Calculated properties

HSE06@PBE run on orthorhombic Hf3ZrO8 [Amm2], uniaxial strain ε = +0.8% along [100] finished: computed minimum direct energy gap = 6.439 eV
PBE+D3 run on tetragonal LaLuAl2O6 [I-42m] finished: computed minimum direct energy gap = 3.896 eV
GGA-PBE run on orthorhombic PbZrS3 [Pnma], -3.6% (010) biaxial strain, out-of-plane dimension fixed finished: computed minimum direct energy gap = 1.173 eV
GGA-PBEsol run on ZrPtS2Se2, atomically thin sheet, +1.6% equibiaxial in-plane strain finished: computed minimum direct energy gap = 1.108 eV
GW (G₀W₀@PBE) run on cubic lanthanum aluminate finished: computed minimum direct energy gap = 4.968 eV [experiment: LaAlO3 (R-3c): band gap = 5.6 eV (single crystal, optical measurement)]
GGA-PBEsol run on double perovskite barium magnesium tungstate, +1.6% (001) biaxial strain, out-of-plane dimension fixed finished: computed minimum direct energy gap = 2.886 eV
GW (G₀W₀@PBEsol) run on cubic HfNiSi [F-43m], +2.25% strain along [001], no Poisson relaxation finished: computed minimum direct energy gap = 1.776 eV
revTPSS run on orthorhombic HfSnSi2O8 [Immm] finished: computed minimum direct energy gap = 2.729 eV
HSE06@PBE run on ilmenite-type lithium niobate [R-3] finished: computed minimum direct energy gap = 5.870 eV [experiment: LiNbO3 (R3c): smallest direct gap = 4.3 eV (single crystal, 298 K, direct transition)]
HSE06@PBE run on tetragonal Hf3GeO8 [P-4m2], at 12 gigapascals finished: computed minimum direct energy gap = 2.633 eV
WC run on Pb2SnSeTe2 [Imm2], -1.6% biaxial strain in the (010) plane (remark: doubtful: the gap is so narrow that the bands may be crossed or inverted) finished: computed minimum direct energy gap = 0.115 eV
HSE06@PBE run on HgZnS2 [P3m1], +3% uniaxial strain along [11-20], other dimensions held finished: computed minimum direct energy gap = 1.366 eV
GFN1-xTB (tight binding) run on SiGe [P-6m2] finished: computed minimum direct energy gap = 1.180 eV
GGA-PBEsol run on hexagonal Pb3GaPO7 [P63mc] finished: computed minimum direct energy gap = 2.467 eV
LAK run on GeSi3C4 [P3m1], on the lattice of PbSi3C4 finished: computed minimum direct energy gap = 4.073 eV
r2SCAN meta-GGA run on trigonal CaMg2AsBi [P3m1] finished: computed minimum direct energy gap = 1.147 eV
DFT-LDA run on GeInSbSe4, atomically thin sheet finished: computed minimum direct energy gap = 0.520 eV
SCAN run on tetragonal CaPbZr2O6 [P4/mmm] finished: computed minimum direct energy gap = 3.197 eV
HSE06 hybrid DFT run on Li3PO4 [Pmn21], on the lattice of Li3VO4 finished: computed minimum direct energy gap = 7.503 eV [experiment: unstrained Li3PO4 (Pnma): optical gap = 8.37 eV (single crystal, 78 K, optical absorption edge at K = 100 cm-1)]
PBE0 run on Sr3ZrSn2O9 [P-3m1] finished: computed minimum direct energy gap = 5.497 eV
GGA-PBE run on Rb2NiTe2 [Immm] finished: computed minimum direct energy gap = 0.640 eV
PBEsol+D3(BJ) run on alpha-SnO [P4/nmm], +3% biaxial strain in the (001) plane finished: computed minimum direct energy gap = 1.760 eV [experiment: unstrained SnO (P4/nmm): smallest direct gap = 2.5 eV]
GGA-PBEsol run on α-germanium nitride, -2.4% (0001) biaxial strain, out-of-plane dimension fixed finished: computed minimum direct energy gap = 2.797 eV
DFT-LDA run on rock-salt sodium bromide, at 4 gigapascals finished: computed minimum direct energy gap = 4.074 eV [experiment: NaBr (Fm-3m) at ambient pressure: band gap = 7.4 eV]